DFT results

At the DFT (PBEsol) level, SiC in R-3m shows a calculated E<sub>g</sub>^dir of 1.740 eV. Measurements on SiC (cubic, F-43m) find a smallest direct gap of 6.0 eV (300 K).
At the HSE06@PBE level, ZnTe in F-43m (at 1 GPa) shows a calculated E<sub>g</sub>^dir of 2.019 eV. In experiments on ZnTe (cubic, F-43m) at ambient pressure, the band gap is 2.2 eV (298 K).
According to PW91, Cs<sub>6</sub>OCl<sub>4</sub> in R-3c (-2% biaxial strain in the (0001) plane) has a calculated E<sub>g</sub>^dir of 2.157 eV.
According to GW (G0W0@LDA), InGa2P3 in P3m1 (+0.5% biaxial strain in the (0001) plane) has a calculated E<sub>g</sub>^dir of 1.625 eV.
At the GW (G0W0@PBE) level, ordered InP<sub>0.8</sub>As<sub>0.2</sub> in I-4 shows a calculated E<sub>g</sub>^dir of 0.905 eV.
According to HSE06 hybrid DFT, CdZnSeTe in P3m1 has a calculated E<sub>g</sub>^dir of 1.515 eV.
At the HSEsol level, cubic PbTiO3 in Pm-3m (at 8 GPa) shows a calculated E<sub>g</sub>^dir of 2.660 eV.
At the HSE06@PBE level, ZnGa2Se4 in Ama2 (+1% biaxial strain in the (001) plane, other dimensions held) shows a calculated E<sub>g</sub>^dir of 1.671 eV. In the lab, unstrained ZnGa2Se4 (defective stannite, I-42m) shows a band gap of 2.32 eV (single crystal, 298 K, optical absorption).
At the DFT-LDA level, α-quartz GeO2 in P3221 shows a calculated E<sub>g</sub>^dir of 3.771 eV. As measured, it has a band gap of 6.6 eV (hexagonal, quartz type).
At the PBEsol0 level, Sc<sub>2</sub>BiLaO<sub>6</sub> in P-3m1 (on the lattice of LaYSc2O6) shows a calculated E<sub>g</sub>^dir of 4.128 eV.
At the HSE06 hybrid DFT level, ordered In<sub>0.5</sub>Al<sub>0.5</sub>Sb in P3m1 shows a calculated E<sub>g</sub>^dir of 1.020 eV.
According to HSE06 hybrid DFT, NaCu3O2 in R-3m has a calculated E<sub>g</sub>^dir of 2.727 eV.
According to PBE0, ordered W<sub>0.5</sub>Mo<sub>0.5</sub>SSe in P3m1 (+1.5% biaxial strain in the (0001) plane) has a calculated E<sub>g</sub>^dir of 2.383 eV. Experiment gives W0.5Mo0.5SSe (alloy, P63/mmc) an optical gap of 1.74 eV (nanostructure, UV-Vis absorbance).
At the LAK level, ordered In<sub>0.6</sub>Ga<sub>0.4</sub>P in I-4m2 shows a calculated E<sub>g</sub>^dir of 1.610 eV.
According to DFT (PBEsol), Al<sub>6</sub>P<sub>5</sub>As in P-4m2 (at 3 GPa) has a calculated E<sub>g</sub>^dir of 1.298 eV.
At the PBE+D3(BJ) level, B4N3P in Imm2 shows a calculated E<sub>g</sub>^dir of 1.177 eV.
At the r2SCAN meta-GGA level, BiCsO<sub>2</sub> in C2/c (on the lattice of RbBiO2) shows a calculated E<sub>g</sub>^dir of 2.509 eV.
At the PBE0@PBE level, CaK<sub>2</sub>C<sub>2</sub>O<sub>6</sub> in R-3m (-1% biaxial strain in the (10-10) plane) shows a calculated E<sub>g</sub>^dir of 7.329 eV.
At the DFT (PBE) level, InSc<sub>2</sub>N<sub>3</sub> in C2/m (+1.6% biaxial strain in the (001) plane, other dimensions held) shows a calculated E<sub>g</sub>^dir of 1.144 eV.
At the GW (G0W0@PBE) level, ordered Sn<sub>0.5</sub>Si<sub>0.5</sub>O<sub>2</sub> in I-4 shows a calculated E<sub>g</sub>^dir of 6.025 eV.
According to GW (G0W0@PBE), Bi<sub>2</sub>Mg<sub>2</sub>Ca in P-3m1 has a calculated E<sub>g</sub>^dir of 1.153 eV.
According to GW (G0W0@PBEsol), AgNaBr<sub>2</sub> in P4/mmm (on the lattice of NaAgCl2) has a calculated E<sub>g</sub>^dir of 4.603 eV.
According to PBE0, HfSi<sub>2</sub>O<sub>6</sub> in C222 (-0.8% biaxial strain in the (100) plane) has a calculated E<sub>g</sub>^dir of 7.579 eV.
At the DFT (PBEsol) level, ZrGe3Si2N8 in C2 shows a calculated E<sub>g</sub>^dir of 1.754 eV.